Compound & Symmetry & System & measured & Method & Remark & Result \\
\hline
B$_{2}$Te$_{5}$ & I4/m, #87 & - & - & DFT-PBEsol & without LO-TO splitting & highest optical phonon frequency at Γ 633 cm⁻¹ \\
As$_{2}$Te$_{3}$ (diarsenic tritelluride) & C2/m, #12 & - & volume = 28.25 Å³/atom (diffraction) & PBE+D3(BJ) & - & volume 27.5 Å³/atom \\
Cd$_{2}$SSe & P3m1, #156 & at 1 GPa & - & DFT-PBEsol & - & a-axis lattice constant 4.191 Å; unit-cell edge length c 6.846 Å; D$_{calc}$ 5.354 g/cm^3; avg. NN distance r$_{NN}$ 2.540 Å; d$_{min}$(Se–first shell) 2.600 Å; maximum distance from Se to its first-shell neighbors 2.627 Å \\
Hg$_{3}$Mg$_{3}$S$_{5}$Se & P3m1, #156 & - & - & HSE06@PBE & - & calculated direct band gap 0.955 eV \\
Ag$_{2}$CO$_{3}$ (disilver carbonate) & P6$_{3}$/mmc, #194 & using the Na$_{2}$CO$_{3}$ cell parameters & - & mBJ & doubtful & harmonic mean of the directional hole effective masses 1.760 mₑ \\
Cd3Mn2Te5 & R-3m & +1.5% uniaxial strain along [11-20] & - & DFT-PBEsol & not the ground state & total magnetic moment per atom 0.90 μB/atom \\
La3AgSiS7 & P63 & - & volume = 22.67 Å³/atom (293 K, diffraction) & DFT-r2SCAN & - & volume 23.1 Å³/atom \\
GeS$_{4}$Sn & - & nanosheet, using the SnGeSe$_{4}$ cell parameters & - & DFT-PBE & - & avg. NN distance r$_{NN}$ 2.524 Å; thickness excluding van der Waals radii 2.783 Å; ⟨d$_{NN}$⟩ (S site, 3-fold coordination) 2.571 Å \\
TaNbW2Se8 & P-6m2 & -1.5% uniaxial strain along [11-20] & - & r2SCAN+rVV10 & - & calculated energy gap 0.00 eV \\
Cd$_{3}$Mg$_{2}$S$_{4}$Se & R3m, #160 & using the Mg$_{2}$Zn$_{3}$S$_{4}$Se cell parameters & - & DFT-PBE & - & avg. NN distance r$_{NN}$ 2.394 Å; ⟨d$_{NN}$⟩ (Cd site, 4-fold coordination) 2.453 Å \\
HfMo$_{2}$W$_{2}$Zr & Imm2, #44 & biaxially strained by +0.75% in the (001) plane & - & DFT-PBEsol & - & volume 18.0 Å³/atom \\
Ag$_{5}$O$_{6}$Pb$_{2}$ & P$\bar{3}$1m, #162 & - & - & DFT-r2SCAN & - & electronic density of states near the Fermi level (within about 0.4 eV) 0.107 states/eV per atom \\
PtV$_{3}$ & Pm$\bar{3}$n, #223 & using the Ti$_{3}$Pt cell parameters & - & DFT-r2SCAN & - & electronic density of states near the Fermi level (within about 0.2 eV) 1.468 states/eV per atom; largest atomic spin magnetic moment 0.005 μ_B \\
FeO (iron monoxide) & P4$_{2}$/mmc, #131 & - & - & DFT-r2SCAN & not the ground state; doubtful & total magnetic moment per atom 1.96 μB/atom \\
Na$_{3}$Sb (trisodium antimonide) & Pmm2, #25 & at 1 GPa & - & DFT-r2SCAN & - & maximum distance from Sb to its first-shell neighbors 3.444 Å; ΔV/V -4.736 % \\
HfZrTi2S8 & P3m1 & +1.5% biaxial strain in the (0001) plane & - & PBE+D3(BJ) & - & volume 20.4 Å³/atom \\
Hg$_{4}$InSr$_{2}$Tl & R$\bar{3}$m, #166 & -3.6% uniaxial deformation along [0001] & - & DFT-PBEsol & - & average transverse strain 1.244 % \\
Mg$_{3}$NiO$_{4}$ & Pm$\bar{3}$m, #221 & - & - & DFT-PBEsol & - & volume 9.1 Å³/atom \\
Ge$_{2}$MoNbSi$_{2}$ & Pm, #6 & biaxially strained by -0.75% in the (001) plane & - & PET-OMat-S (machine-learned potential) & - & volume 15.6 Å³/atom \\
Ag$_{4}$La$_{3}$Sc & Im$\bar{3}$m, #229 & - & - & vdW-DF-C09 & - & DOS at E$_{F}$ 0.936 states/eV per atom \\
SrCu2N2 & P2/m & +0.75% biaxial strain in the (010) plane & - & r2SCAN+D3(BJ) & - & calculated energy gap 0.00 eV \\
Al$_{4}$AsSb$_{3}$ & P$\bar{4}$3m, #215 & - & - & MACE-MPA-0 (machine-learned potential) & - & isotropic shear modulus μ (Hill approximation) 26.70 GPa; E$_{Hill}$ 69.05 GPa; second-order elastic constant C$_{11}$ 79.99 GPa; second-order elastic constant C$_{12}$ 43.47 GPa; second-order elastic constant C$_{44}$ 34.43 GPa \\
monoclinic HfO2 & P21/c & - & volume = 11.53 Å³/atom (diffraction) & DFT-PBE & - & volume 11.8 Å³/atom \\
CCrNZr & R3m, #160 & biaxially strained by -0.5% in the (0001) plane & - & r2SCAN+rVV10 & not the ground state & total magnetic moment per atom 0.68 μB/atom \\
SiO$_{2}$ (silicon(IV) oxide) & Pna2$_{1}$, #33 & - & SiO2 (quartz, P3121): band gap = 9.0 eV (approximate) & DFT-PBE & - & calculated energy gap 5.64 eV \\
SnSi6C7 & R3m & +1% biaxial strain in the (0001) plane & - & DFT-PBEsol & - & harmonic mean of the directional hole effective masses 0.617 mₑ; energy relative to the unstrained structure 3.514 meV atom⁻¹; mean in-plane stress σ$_{∥}$ (positive = tensile) 5.063 GPa \\
F$_{12}$PdPtRb$_{4}$ & R$\bar{3}$m, #166 & - & - & DFT-HSE06 & - & calculated energy gap 3.58 eV \\
FeNbTe$_{4}$ & Pm, #6 & biaxially strained by -3% in the (001) plane & - & rev-vdW-DF2 & - & maximum distance from Fe to its first-shell neighbors 2.961 Å; ε$_{⊥}$ (normal to the (001) plane) 3.082 % \\
RbIn3Se2 & P6/mmm & - & - & DFT-r2SCAN & - & lowest optical phonon frequency at Γ (imaginary shown as negative) -62.31 cm⁻¹ \\
NaLiAl2O4 & C2/m & +1.2% shear strain between [001] and [010] & - & DFT-PBEsol & - & calculated direct band gap 5.572 eV \\
InNaO & P4/mmm, #123 & - & - & DFT (LDA) & - & formation energy from the elements -1.13 eV atom⁻¹ \\
O$_{4}$TiV & Pc, #7 & biaxially strained by +2.25% in the (001) plane & - & DFT-PBE & - & electronic density of states near the Fermi level (within about 0.4 eV) 0.325 states/eV per atom; spin polarisation of the electronic states near the Fermi level 89.42 %; largest atomic spin magnetic moment 0.976 μ_B; energy relative to the unstrained structure 8.329 meV atom⁻¹; mean in-plane stress σ$_{∥}$ (positive = tensile) 5.718 GPa \\